InY$_{4}$N$_{3}$(21-30) surface in P6$_{3}$/mmc by r2SCAN -> work function 2.50 eV
SnY$_{2}$Sb(010) surface in Cmcm by r2SCAN -> work function 4.08 eV
Zr$_{2}$MgN$_{3}$(01-12) surface in P-3m1 by r2SCAN -> work function 2.28 eV
SnGe$_{2}$(01-13) surface in P-3m1 by r2SCAN -> work function 4.58 eV
Ba2ScInSnO3 in P4/nmm, (203) surface by r2SCAN -> work function 2.59 eV
Au$_{2}$Ta$_{2}$C(0001) surface in P-3m1 by r2SCAN -> work function 4.34 eV
In$_{4}$Au$_{4}$Ba(211) surface in P4$_{2}$/nmc by r2SCAN -> work function 3.96 eV
Cu$_{2}$Mg$_{3}$(211) surface in P4$_{1}$32 by r2SCAN -> work function 3.63 eV
Au$_{2}$CuZr$_{6}$(107) surface in I4/mmm by r2SCAN -> work function 3.86 eV
HfCu in P4/nmm, (102) surface by PBEsol -> work function 4.14 eV
Dy4Mg7Ge6 in C2/m, (001) surface by r2SCAN -> work function 3.12 eV
Nb$_{3}$AsS$_{6}$(0001) surface in P6$_{3}$22 by r2SCAN -> work function 4.40 eV
Al$_{2}$Th(10-12) surface in P6/mmm by r2SCAN -> work function 3.55 eV
Hf$_{4}$Sc$_{3}$N$_{8}$(0001) surface in R-3m by r2SCAN+rVV10 -> work function 5.68 eV
Sc2ZrRe5 in R-3m, (10-14) surface by r2SCAN -> work function 3.57 eV
kagome iron monostannide(0001) surface in P6/mmm by r2SCAN -> work function 4.68 eV; vs experiment: FeSn (hexagonal kagome (alternating Fe3Sn and Sn2 layers), P6/mmm): work function 4.1 eV (film, (0001) face, secondary electron cut-off photoemission)
RhSb(101) surface in Pnma by r2SCAN -> work function 4.84 eV
Zr2TeI2 in R3m, (0001) surface by r2SCAN+rVV10 -> work function 3.41 eV
MnAlSi in P4/nmm, (001) surface by r2SCAN -> work function 4.80 eV
C11b niobium disilicide(001) surface by r2SCAN -> work function 4.20 eV; vs experiment: NbSi2 (P6222): work function 4.18 eV (298 K)
CdCu$_{2}$Rh$_{2}$Mg$_{3}$Sb$_{4}$(110) surface in P-4m2 by r2SCAN+rVV10 -> work function 4.11 eV
Co$_{3}$SiN$_{4}$(010) surface in Pmn2$_{1}$ by r2SCAN -> work function 5.11 eV
Ti8P9 in C2/m, (100) surface by r2SCAN -> work function 4.70 eV
V$_{3}$FeN$_{4}$(11-22) surface in P6$_{3}$/mmc by r2SCAN -> work function 4.00 eV